First-principles data

Q: What does HSE06 give for Cu2ZnSnSe2Te2 (space group #5) (+2.25% uniaxial strain along [001], other dimensions held)?
A: The computed smallest direct gap is 0.517 eV.

Task: estimate the HSE06+D3(BJ) result for C2H6Br5SeTa (space group #36) (+0.8% biaxial strain in the (100) plane).
Answer: computed smallest direct gap 2.940 eV, hole conductivity effective mass (directional harmonic mean) 2.074 m0, energy relative to the unstrained structure 0.142 meV/atom and mean in-plane stress (negative in compression) 0.153 GPa

Q: What does HSE06+D3(BJ) give for C4H8Cl2N8Zn (space group #14)?
A: The computed smallest direct gap is 5.918 eV.

Q: What does GW (G₀W₀@r2SCAN) give for KScSe2 (space group #127)?
A: The computed smallest direct gap is 2.316 eV.

Q: What does DD-r2SCANH give for SrPdBr6 (space group #148) (+2% uniaxial strain along [1-100])?
A: The computed smallest direct gap is 2.112 eV.

Task: estimate the HLE17 result for Mg4S2SeTe (space group #123).
Answer: computed smallest direct gap 2.415 eV

Task: estimate the HSE06 result for stannite-type Cu2CdSnS4 (+1% uniaxial strain along [110]).
Answer: computed smallest direct gap 1.203 eV, energy relative to the unstrained structure 0.486 meV/atom and uniaxial tensile stress (negative in compression) 0.774 GPa
When unstrained Cu2CdSnS4 (tetragonal, I-42m) is measured, the band gap is 1.4 eV.

Task: estimate the HSE06+D3 result for Sr2SI2 (space group #166).
Answer: computed smallest direct gap 4.475 eV, modulus of rigidity (Hill average) 8.44 GPa, Hill Young's modulus EH 21.29 GPa, elastic stiffness coefficient c11 42.55 GPa, elastic stiffness coefficient c12 10.73 GPa and elastic stiffness coefficient c13 6.36 GPa

Q: What does HSE06 give for IrGe (space group #14) (on the lattice of IrSi) (remark: doubtful)?
A: The computed smallest direct gap is 1.071 eV.

Task: estimate the HSE06 result for K2GeI6 (space group #87).
Answer: computed smallest direct gap 0.982 eV

Task: estimate the HSE06 result for CsGeTaS5 (space group #2) (+3.6% biaxial strain in the (001) plane, other dimensions held).
Answer: computed smallest direct gap 2.059 eV

Q: What does MS2 give for NiAs-type MgTe (space group #194) (+2% uniaxial strain along [11-20])?
A: The computed smallest direct gap is 2.512 eV.
When unstrained MgTe (F-43m) is measured, the band gap is 3.6 eV.

Task: estimate the optB88-vdW result for C4H5NO4S (space group #2) (+1.5% biaxial strain in the (001) plane).
Answer: computed smallest direct gap 3.790 eV

Q: What does r2SCAN+rVV10 give for Ga2STe2 (space group #12)?
A: The computed smallest direct gap is 1.154 eV.

Q: What does HSE06 give for CsFeI3 (space group #194) (spins alternating (0001) planes)?
A: The computed smallest direct gap is 3.365 eV, the maximum site-projected spin moment is 3.689 μ_B and the energy difference E − E(FM start) is -15.61 meV per Fe atom.

Q: What does LDA give for LaH2Br (space group #166) (on the lattice of LaH2I)?
A: The computed smallest direct gap is 2.536 eV.

Task: estimate the M06-HF result for C6H6N2O4S (space group Cc) (at 1.5 GPa).
Answer: computed smallest direct gap 9.299 eV

Q: What does PBEsol give for K2CuAgHf2Se6 (space group Amm2) (on the lattice of K2CuAgHf2S6) (remark: doubtful: the gap is so narrow that the bands may be crossed or inverted)?
A: The computed smallest direct gap is 0.023 eV.

Q: What does GW (G₀W₀@r2SCAN) give for Al4Se4TeS (space group #25) (-3% biaxial strain in the (100) plane)?
A: The computed smallest direct gap is 3.636 eV.

Task: estimate the HSE06+D3(BJ) result for CdI2-type SiS2.
Answer: computed smallest direct gap 2.858 eV

Q: What does HSE06 give for Cu2HfS2Se (space group #12)?
A: The computed smallest direct gap is 1.752 eV.

Q: What does HSE06 give for Bi2WO6 (space group #12) (-1% biaxial strain in the (100) plane)?
A: The computed smallest direct gap is 3.214 eV.

Q: What does HSE06+D3 give for SbOBr (space group #129) (+4.5% biaxial strain in the (001) plane, other dimensions held)?
A: The computed smallest direct gap is 2.657 eV, the hole conductivity effective mass (directional harmonic mean) is 0.860 m0, the energy relative to the unstrained structure is 41.62 meV/atom and the mean in-plane stress (negative in compression) is 6.679 GPa.

Task: estimate the r2SCAN0 result for FrLiHgSe2 (space group I-4m2).
Answer: computed smallest direct gap 2.436 eV and median of the energy distribution of optical transitions 6.891 eV

Task: estimate the HSE06 result for Al2NP (space group #160).
Answer: computed smallest direct gap 0.320 eV

Task: estimate the HSE06 result for MgHgSe2 (space group C2/c).
Answer: computed smallest direct gap 2.233 eV

Q: What does r2SCAN+rVV10 give for C7H10N2O2 (space group #2) (at 2 GPa)?
A: The computed smallest direct gap is 4.607 eV.

Task: estimate the DD-RSH-CAM result for Mg8SeTe7 (space group #42) (+0.75% biaxial strain in the (100) plane).
Answer: computed smallest direct gap 3.439 eV

Q: What does HSE06+D3 give for CdI2-type HfS2?
A: The computed smallest direct gap is 2.850 eV and the total energy with respect to the Fd-3m structure is -9.44 meV/atom.

Task: estimate the vdW-DF-C09 result for Ba4Nb2O9 (space group P63/m).
Answer: computed smallest direct gap 3.635 eV

Q: What does HSE06 give for Sn2MgO3 (space group #31) (+2% biaxial strain in the (001) plane)?
A: The computed smallest direct gap is 2.256 eV, the hole conductivity effective mass (directional harmonic mean) is 0.604 m0 and the median of the energy distribution of optical transitions is 4.987 eV.

Q: What does PBE0 give for GeI3 (space group #148)?
A: The computed smallest direct gap is 3.667 eV.